Simulation summary

PbCeV₂O₈ (#82) by r2SCAN+U => average volume per atom 13 Å3/atom
CuSc<sub>16</sub>Ge<sub>7</sub>Se<sub>32</sub> (P-43m) by HSEsol => average volume per atom 25 Å3/atom
CoRhAs (Pnma) by DFT-r2SCAN => average volume per atom 13 Å3/atom; vs measured: volume = 12.99 Å³/atom (diffraction)
Zr27PTe26 (P-6m2) by DFT-r2SCAN => average volume per atom 24 Å3/atom
LaBi<sub>5</sub>O<sub>9</sub> (Cm) by r2SCAN+rVV10 => average volume per atom 17 Å3/atom
CsCl-type LuRh by DFT-r2SCAN => average volume per atom 19 Å3/atom; vs measured: volume = 18.50 Å³/atom (diffraction)
RbFe<sub>2</sub>Se<sub>3</sub> (Cmcm) by DFT-r2SCAN => average volume per atom 27 Å3/atom
BaHfS<sub>3</sub> (Pnma) by r2SCAN+rVV10 => average volume per atom 24 Å3/atom
BiPd<sub>2</sub>Te<sub>2</sub> (P6<sub>3</sub>/mmc) by DFT-r2SCAN => average volume per atom 25 Å3/atom
LuFe<sub>2</sub>BC (Cmcm) by DFT-r2SCAN => average volume per atom 11 Å3/atom
Nb<sub>6</sub>Cr<sub>7</sub> (R-3m) by DFT-PBEsol => average volume per atom 14 Å3/atom
La<sub>6</sub>PtAg<sub>5</sub> (Cmmm) by DFT-r2SCAN => average volume per atom 27 Å3/atom